compound & space group & system & functional & remark & result & experiment \\
\hline
CdCl2-type ZnBr2 & - & - & DFT-r2SCAN & - & average volume per atom 26.5 A^3/atom & ZnBr2 (I41/acd): volume = 29.42 Å³/atom (diffraction) \\
OsSbTe & P2_1/c & - & r2SCAN+rVV10 & - & total magnetic moment per atom 0.00 μ_B/atom & - \\
TaRuP & F-43m & - & DFT-r2SCAN & - & ρ_calc 10.55 g/cm^3; signed distance to the hull of all other phases (positive above) 223 meV per atom; atomization energy per atom 6.50 eV per atom & - \\
CdSiAs2 & Pna2_1 & - & DFT-HSE06 & - & calculated energy band gap 1.64 eV & CdSiAs2 (I-42d): band gap = 1.55 eV \\
AuSiP & R3m & - & DFT-r2SCAN & - & ρ_calc 6.98 g/cm^3; signed distance to the hull of all other phases (positive above) -115 meV per atom; atomization energy per atom 4.06 eV per atom & - \\
Cs5Cl4 & C2/m & - & DFT-PBE & - & total magnetic moment per atom 0.00 μ_B/atom & - \\
rock salt BaS & Fm-3m & - & r2SCAN+rVV10 & - & average volume per atom 32.6 A^3/atom & volume = 32.58 Å³/atom (diffraction) \\
aragonite-type NdBO3 & - & - & DFT-PBE & - & ρ_calc 5.60 g/cm^3; signed distance to the hull of all other phases (positive above) 8 meV per atom & - \\
VCo2Zn & Fm-3m & double counting: fixed, kelvin: 600 & PBEsol+DMFT at 600 K with a fixed double counting, paramagnetic & - & band gap of the paramagnetic state from DMFT 0.0 eV; DFT+DMFT mass enhancement factor 1.7; DMFT-calculated electronic heat capacity coefficient per f.u. 18.2 mJ/(mol K²); largest long-time local moment (z component, paramagnetic DMFT) 0.4 μB; largest unscreened (instantaneous) local moment along one axis within DMFT 1.86 μB & - \\
CH3PBr2 & Cm & - & r2SCAN+D4 & - & formation energy -0.27 eV per atom & - \\
Re5OsC2 & P-3m1 & - & DFT-r2SCAN & - & ρ_calc 19.36 g/cm^3; signed distance to the hull of all other phases (positive above) 87 meV per atom; atomization energy per atom 7.63 eV per atom; DOS at E_F 0.60 per eV per atom & - \\
MnAu3B & Pmmn & - & DFT-r2SCAN & the magnetic order is undecided & total magnetic moment per atom 0.54 μ_B/atom & - \\
Mn2V3O8 & C2/m & - & DFT-r2SCAN & - & total magnetic moment per atom 0.00 μ_B/atom & - \\
Sr2BN2Br & R-3m & - & DFT-r2SCAN & - & total magnetic moment per atom 0.00 μ_B/atom & - \\
Li2BaMg(PO4)2 & P-3 & - & DFT-r2SCAN & - & total magnetic moment per atom 0.00 μ_B/atom & - \\
stannite Cu2CdSnSe4 & I-42m & - & HSE06 with spin-orbit coupling & - & HSE06 direct–fundamental gap difference including SOC 0.00 eV; HSE06 energy gap without minus with spin-orbit interaction 0.07 eV & - \\